Simulation summary

K2SiO3 (P21/c)
functional: RPBE
remark: it relaxed far from the starting structure
calculated band gap: 3.65 eV

orthorhombic Cd2SiO4 (Fddd)
functional: rev-vdW-DF2
calculated band gap: 1.55 eV

CdCl2-type NiI2 (R-3m)
functional: r²SCAN0
calculated band gap: 3.85 eV
measured: band gap = 1.7 eV (charge-transfer gap)

K2AgVS4 (Fddd)
functional: BEEF-vdW
unit-cell edge length a: 5.897 Å
lattice constant b: 13.270 Å
c lattice constant: 22.790 Å
measured: a = 5.807, b = 12.939, c = 22.296 Å (diffraction, on the paper's own axes)

cubic FeCr2O4 (Fd-3m)
functional: vdW-DF2
ΔEf: -2.06 eV/atom
measured: formation enthalpy = -1459 kJ/mol (298 K)

monoclinic K2CuIn3Se6 (C2/c)
functional: r²SCANh
calculated Eg^dir: 1.79 eV

monoclinic Ti3O5(OH)2 (C2/m)
functional: revPBE
unit-cell edge length a: 16.912 Å
lattice constant b: 3.781 Å
c lattice constant: 9.649 Å
lattice parameter β: 99.65 degrees

hexagonal SrFe12O19 (P63/mmc)
functional: PBE+U
remark: without LO-TO splitting
ω_max(Γ): 676 cm⁻¹
measured: SrFe12O19 (hexagonal M-type hexaferrite, P63/mmc): highest zone-centre phonon = 734 cm⁻¹ (film, 300 K, Raman)

perovskite BaSnO3
functional: PBE0
calculated Eg^dir: 3.77 eV
measured: smallest direct gap = 3.5 eV (cubic perovskite, approximate)

CuSO4 (Pnma)
functional: r²SCAN+rVV10
cell volume per atom: 11.1 Å^3/atom
measured: volume = 11.27 Å³/atom (100 K, diffraction)

cubic Cu3N (Pm-3m)
functional: PBE+D3
unit-cell edge length a: 3.782 Å
measured: a = 3.815 Å (D0_9)

6H-Ba3ZnSb2O9
functional: revPBE
ion-clamped dielectric constant: 4.34

MgCr2O4 (Cmcm)
functional: PBE+D3
remark: in its own antiferromagnetic order
net spin moment: 0.00 μ_B/atom

tetragonal Tl6SI4 (P4/mnc), on the r2SCAN+rVV10 structure
functional: DD-r²SCANH with spin-orbit coupling
calculated band gap: 2.18 eV
measured: band gap = 2.1 eV

Ag2Mo2O7 (P-1)
functional: r²SCAN+rVV10
total (electronic + ionic) dielectric constant: 15.7
measured: static permittivity = 13.3 (ceramic, microwave, sintered at 460 C)

monoclinic Ba2CuTeO6 (C2/m)
functional: PBEsol, harmonic, on the crystal relaxed again in that
highest vibrational frequency at Γ including longitudinal-transverse optical splitting: 654 cm⁻¹

tetragonal Ni2B (I4/mcm)
functional: optB88-vdW
cell volume per atom: 8.8 Å^3/atom
measured: volume = 8.82 Å³/atom (diffraction)

tetragonal EuIrGe3 (I4mm)
functional: HSE
net spin moment: 1.39 μ_B/atom
measured: saturation moment per atom = 1.4 μB (single crystal, in a saturating field, high-field magnetization)

cubic Mn3Al2Si3O12 (Ia-3d)
functional: vdW-DF-cx
calculated Eg^dir: 2.54 eV

pseudobrookite MgTi2O5
functional: r²SCAN+D4
ΔEf: -3.32 eV/atom
measured: formation enthalpy = -2509.3 kJ/mol (298 K, solution calorimetry)

type-II clathrate Na3Si17
functional: GGA-PBEsol
ΔEf: -0.03 eV/atom

CrB-type ZrPd
functional: GGA-PBEsol
cell volume per atom: 18.5 Å^3/atom

calcite-type FeCO3
functional: optB88-vdW, under hydrostatic pressure
compression modulus: 112 GPa
measured: bulk modulus = 117 GPa

orthorhombic HgCl2 (Pnma), on the r2SCAN+rVV10 structure
functional: r²SCAN0
calculated Eg^dir: 5.12 eV
measured: band gap = 4.4 eV

monoclinic TeCl4 (C2/c)
functional: B3LYP
remark: it relaxed far from the starting structure
cell volume per atom: 103.5 Å^3/atom
measured: volume = 30.23 Å³/atom (diffraction)

tetragonal Na3WO4Cl (P4/nmm), on the r2SCAN structure
functional: CAM-B3LYP
calculated band gap: 9.32 eV

θ-Fe4Al13 (C2/m)
functional: r²SCAN0
net spin moment: 0.02 μ_B/atom

geikielite (MgTiO3) (R-3)
functional: LDA
isotropic shear modulus: 94.8 GPa
E (polycrystalline average): 243 GPa
isotropic Poisson ratio ν: 0.284
elastic stiffness coefficient c11: 351 GPa
elastic stiffness coefficient c12: 156 GPa
elastic stiffness coefficient c13: 102 GPa

rock salt ZrC
functional: PBE0
calculated band gap: 0.00 eV

AlB2-type NbB2 (P6/mmm)
functional: r²SCAN0
unit-cell edge length a: 3.100 Å
c lattice constant: 3.271 Å
measured: a = 3.111 Å (hexagonal)

ErCl3 (C2/m)
functional: BLYP
remark: it relaxed far from the starting structure
unit-cell edge length a: 7.037 Å
lattice constant b: 12.189 Å
c lattice constant: 11.284 Å
lattice parameter β: 102.05 degrees

filled skutterudite CeFe4P12 (Im-3)
functional: revPBE+D3
compression modulus: 184 GPa
measured: bulk modulus = 162 GPa (filled skutterudite, high-pressure X-ray diffraction)